Simulation summary

formula	space group	case	observed	theory	remark	result
Nb2WTiC4	Cm	-	-	r²SCAN+SOC	-	average volume per atom 11.1 Å3/atom
TaAu	P4/nmm	-	-	EAM (force field)	doubtful: it relaxed to a cell whose proportions differ from the given one's by over 8%; without LO-TO splitting	ω_max(Γ) 136 1/cm
YAlSbAsO8	I-4m2	on the lattice of YScSbAsO8	-	r2SCAN meta-GGA	-	frequency of the lowest Γ-point optical mode (negative values denote imaginary frequencies) -237.4 1/cm; direction-averaged optical dielectric constant 3.766; mean long-wavelength refractive index 1.941; n_e − n_o 0.167
ordered Sn₀.₁₂₅Si₀.₈₇₅	Pmm2	-	-	GGA-PBEsol	-	frequency of the lowest Γ-point optical mode (negative values denote imaginary frequencies) 74.65 1/cm
InTi₄MgN₂	P6̄m2	-	-	PET-MAD-S 1.6 (machine-learned potential)	-	C44 66.37 GPa; Hill-averaged Poisson ratio 0.232; polycrystalline longitudinal sound velocity 6.475 km/s; speed of sound (shear waves, polycrystal) 3.827 km/s; Debye temperature (elastic) 517.8 K
SrGa4O7	C2/c	-	volume = 14.11 Å³/atom (diffraction)	GGA-PBEsol	-	average volume per atom 14.2 Å3/atom
ZnCo₂Ge	Cmmm	-	-	HISS	-	electronic density of states near the Fermi level (within about 0.4 eV) 0.337 states/eV per atom
TiPbLa₂O₆	R3̄	-	-	HSE06 hybrid DFT	-	theoretical E_g^dir 3.286 eV
PbS	P2₁/m	at a pressure of 3 GPa	PbS (NaCl type, Fm-3m) at ambient pressure: band gap = 0.42 eV (300 K, direct)	GGA-PBEsol	-	theoretical VBM–CBM gap 0.27 eV
W₃Ti₂N₅	P6̄m2	-	-	HSE06 hybrid DFT	-	theoretical VBM–CBM gap 0.00 eV
CuRhZr₄	Cmmm	-	-	GGA-PBEsol	-	ΔH_f -0.35 eV per atom
AlZnNi₃Y	P2/m	with the lattice vectors of CaNi₃ZnAl	-	GGA-PBEsol	-	λ_ep 0.292; electron MFP at room temperature 7.817 nm
Sc₂CuAgSe₄	I4̄2m	-	-	PET-MAD-S 1.6+D3(BJ) (machine-learned potential)	-	ΔH_f -1.11 eV per atom
AlScY₂O₆	C2/m	-	-	r²SCAN+D3(BJ)-ATM	-	harmonic average of the effective mass of holes over crystal directions 1.075 m₀; max. Γ phonon freq. (computed cell) 746.3 1/cm
Sn2GeSi	P3m1	+0.75% biaxial strain in the (11-20) plane	-	GFN1-xTB (tight binding)	-	average volume per atom 27.8 Å3/atom
Ga₂Au₃Cu₃	Fmmm	-	-	MS2	doubtful: it includes the strain energy of another functional's geometry	ΔH_f -0.11 eV per atom
CdPbSTe	Cm	-	-	PET-MAD-S 1.6 (machine-learned potential)	-	ΔH_f -0.55 eV per atom
ordered Hg₀.₂₅Zn₀.₅Cd₀.₂₅S₀.₂₅Se₀.₇₅	Cm	+1.5% isotropic strain within the (001) plane	-	r2SCAN meta-GGA	without LO-TO splitting	ω_max(Γ) 264 1/cm
PtNa₂O₂	P3̄m1	-	-	GGA-PBEsol	-	frequency of the lowest Γ-point optical mode (negative values denote imaginary frequencies) 120.6 1/cm
CsRbCa2P2	P4mm	-	-	HSE06 hybrid DFT	-	theoretical VBM–CBM gap 2.24 eV
ZrCr2SiC4	P3m1	-	-	AM05	-	ΔH_f 0.26 eV per atom
Ba₂Br₅	Ibam	-0.75% isotropic strain within the (001) plane	-	HSE12s	-	electronic density of states near the Fermi level (within about 0.4 eV) 0.173 states/eV per atom; strain energy 0.617 meV per atom; mean in-plane stress σ_∥ (positive = tensile) -0.411 GPa
Al₂GaTi₃	Cmmm	-	-	PET-OMAD-S (machine-learned potential)	-	compression modulus 112 GPa
Zr₄CN₃	R3̄m	-	-	GGA-PBEsol	-	average volume per atom 12.0 Å3/atom